Task: estimate the DFT-PBEsol result for Ta2Fe (I4/mcm).
Answer: formation energy from the elements -0.15 eV per atom

Task: estimate the DFT-r2SCAN result for Hf2B2C (R-3m).
Answer: formation energy from the elements -1.04 eV per atom

Q: What does DFT-r2SCAN give for Hf9HgSn2 (P63/mmc)?
A: The formation energy from the elements is -0.19 eV per atom.

Q: What does DFT-r2SCAN give for Pa2HfSiN2 (I-4m2) (no spin)?
A: The formation energy from the elements is -1.43 eV per atom.

Q: What does DFT-r2SCAN give for Zr2Ta2SiB6 (P-6m2)?
A: The formation energy from the elements is -0.85 eV per atom.

Q: What does DFT-r2SCAN give for Th3GeO4 (P4/mmm)?
A: The formation energy from the elements is -3.31 eV per atom.

Q: What does DFT-r2SCAN give for hexagonal zirconium(II) oxide (P-62m)?
A: The formation energy from the elements is -2.90 eV per atom.

Q: What does DFT-r2SCAN give for Hf2Os3Ge (R-3m)?
A: The formation energy from the elements is -0.36 eV per atom.

Q: What does DFT-r2SCAN give for Mg2GeO4 (Fd-3m)?
A: The formation energy from the elements is -2.57 eV per atom.

Q: What does DFT-r2SCAN give for Hf2Ti2C3N (R3m)?
A: The formation energy from the elements is -1.25 eV per atom.

Q: What does DFT-r2SCAN give for V3B (Cmcm)?
A: The formation energy from the elements is -0.45 eV per atom.

Task: estimate the DFT-r2SCAN result for Sr2Cd2SbAsF2 (Pmma).
Answer: formation energy from the elements -2.00 eV per atom

Task: estimate the DFT-r2SCAN result for HfTaC2 (P63/mmc).
Answer: formation energy from the elements -0.85 eV per atom

Q: What does DFT-r2SCAN give for FeCo3Si8 (Pm-3m)?
A: The formation energy from the elements is -0.32 eV per atom.

Task: estimate the DFT-r2SCAN result for V2Re2C (P-3m1).
Answer: formation energy from the elements -0.32 eV per atom

Task: estimate the DFT-PBEsol result for D019 Ni3In.
Answer: formation energy from the elements -0.09 eV per atom
Measurements on Ni3In (P63/mmc) find a formation enthalpy of -47.1 kJ/mol (at 298 K).